formula & space group & method & calculated E_gap [eV] & experimental value \\
\hline
ZnBe3Po4 & R3m & DFT-HSE06 & 1.6 & - \\
CaPbF6 & R-3 & DFT-r2SCAN & 4.5 & - \\
AlGaPt2Nb2 & P-4m2 & DFT-HSE06 & 0.7 & - \\
TiBaOF4 & Pbcm & DFT-r2SCAN & 3.9 & - \\
ScLiCl4 & P2/m & DFT-HSE06 & 4.5 & - \\
MgRb2Cl4 & I4/mmm & DD-r2SCANH with spin-orbit coupling & 8.6 & - \\
Pd2BeS3 & I-4m2 & DFT-HSE06 & 1.8 & - \\
Mg3BN3 & P4/mmm & DFT-HSE06 & 1.2 & - \\
GaFe2CuTe4 & I-42m & r2SCAN+rVV10 & 0.3 & - \\
Bi2AgS3Br & P2_1/m & HSE06 with spin-orbit coupling & 1.1 & - \\
K2SbAsSe4 & C2 & r2SCAN+rVV10 & 1.4 & - \\
BiPbCsS3 & P3m1 & r2SCAN+rVV10 & 1.3 & - \\
La6MoO12 & R-3 & DFT-HSE06 & 3.7 & - \\
beta-TeO2 & Pbca & DFT-HSE06 & 3.4 & optical gap = 3.7 eV (optical absorption) \\
Pb2IBr2Cl & Pmn21 & DFT-HSE06 & 3.5 & - \\
LiBBr4 & Cmcm & DFT-HSE06 & 5.0 & - \\